Simulation summary

Compound; Symmetry; System; Method; Remark; Result; lab value
TiAuCuIn intermetallic; F-43m, #216; -; PBEsol; -; E_form -0.22 eV per atom; -
Ni3GeS4; I-42m, #121; Ni-site Sb (site 1 of 2), substituted fraction x = 1/12; PBEsol; -; "cell parameter a 5.110 angstrom; length of lattice vector c 10.41 angstrom; mean dopant–neighbour distance over the 4 closest atoms 2.589 angstrom; relative change in volume per atom 4.120 %"; -
HfTaIr6 intermetallic; Fm-3m, #225; -; PBEsol; -; theoretical E_gap 0.00 eV; -
HfZr5GaBi2 intermetallic; Amm2, #38; -; LDA; doubtful: it includes the strain energy of another functional's geometry; E_form -0.48 eV per atom; -
α-iron disilicide; -; (101) face, film thickness 4.8 Å; HSE06; -; vacuum work function 4.44 eV; FeSi2 (Cmce): work function 4.7 eV (film, ultraviolet photoelectron spectroscopy)
YAlN2; Pna21; -; sX-LDA; -; theoretical E_gap 3.18 eV; -
Sn3AsTe2; C2/m, #12; -; vdW-DF3-opt1; -; density of electronic states g(E) within roughly 0.2 eV on either side of the Fermi level 0.504 states/eV per atom; -
Mo2Pd3 intermetallic; I4/mmm, #139; (110) face, film thickness 7.7 Å; r2SCAN; -; "mean NN distance 2.621 angstrom; film thickness measured between the outermost atomic centers 5.899 angstrom; closest atom–atom distance 2.542 angstrom"; -
L12 AgCu3; -; (111) face, film thickness 8.6 Å; r2SCAN; -; "mean NN distance 2.569 angstrom; film thickness measured between the outermost atomic centers 6.671 angstrom; closest atom–atom distance 2.548 angstrom"; -
Zr2Rh3Ni3 intermetallic; Pmmm, #47; -; PBEsol; -; net magnetic moment μ 0.12 μB per atom; -
silver sulfide AgS2; Fmmm, #69; Ag-site Hg, substituted fraction x = 1/10; r2SCAN+D3(BJ); -; "cell parameter a 3.710 angstrom; b-axis lattice constant 10.55 angstrom; length of lattice vector c 12.76 angstrom; mean dopant–neighbour distance over the 4 closest atoms 2.636 angstrom; relative change in volume per atom 0.904 %"; -
barium silver indium phosphide BaAgInP2; C2/m, #12; -; PBEsol; -; cell volume per atom 25.5 Å³/atom; -
rock-salt lead telluride; -; Pb-site Ru, substituted fraction x = 1/16; PBEsol; -; theoretical energy separation between the highest filled and lowest empty states 0.111 eV; -
ordered Ge0.5Si0.5O2; Cc, #9; -; rigid-ion Morse (force field); -; cell volume per atom 15.1 Å³/atom; -
NaHgPO4; Cmcm, #63; O-site As (site 2 of 2), substituted fraction x = 1/16; LDA; -; "net spin magnetization integrated over the cell 1 μB; maximum site-projected spin moment 0.849 μB"; -
barium magnesium manganese selenide BaMg2MnSe4; P2_1/m, #11; neutral Se vacancy defect (next to 4 Mg), 32-atom cell, chemical potentials of the pure elements; N12; doubtful: it includes the strain energy of another functional's geometry; energy of formation 3.07 eV; -